First-principles data

Task: estimate the r2SCAN+rVV10 result for Au (Fm3̄m).
Answer: formation enthalpy 0.00 eV per atom

Task: estimate the r2SCAN+D4 result for Nb₂IrS₇ (C2/m).
Answer: formation enthalpy -0.91 eV per atom

Q: What does DFT (r2SCAN) give for Rh₅Pt₂ (C2/m)?
A: The formation enthalpy is -0.02 eV per atom.

Q: What does r2SCAN+rVV10 give for Ga (Cmce)?
A: The formation enthalpy is 0.00 eV per atom.

Q: What does r2SCAN+rVV10 give for α-ZnC₂O₄·2H₂O?
A: The formation enthalpy is -1.24 eV per atom.

Task: estimate the DFT (r2SCAN) result for Sc₁₇Ir₆VO₃₆ (P1).
Answer: formation enthalpy -2.98 eV per atom

Task: estimate the r2SCAN+rVV10 result for CuInGeTe₄ (I4̄).
Answer: formation enthalpy -0.20 eV per atom

Task: estimate the DFT (r2SCAN) result for Sc2Zr3Ge4 (P21/c).
Answer: formation enthalpy -0.90 eV per atom

Q: What does r2SCAN+D4 give for CdSiAsP (Cc)?
A: The formation enthalpy is -0.24 eV per atom.

Task: estimate the r2SCAN+U result for Li₃Ni₄CrO₈ (C2/m).
Answer: formation enthalpy -1.67 eV per atom

Task: estimate the HSEsol result for inverse spinel Zn₂SnO₄ (P4₁22).
Answer: formation enthalpy -1.67 eV per atom

In experiments on Pd2Ga (Pnma), the formation enthalpy is -193.2 kJ/mol, or -0.6675 eV/atom (powder, direct synthesis calorimetry).
Task: estimate the DFT (r2SCAN) result for Pd2Ga (Pnma).
Answer: formation enthalpy -0.64 eV per atom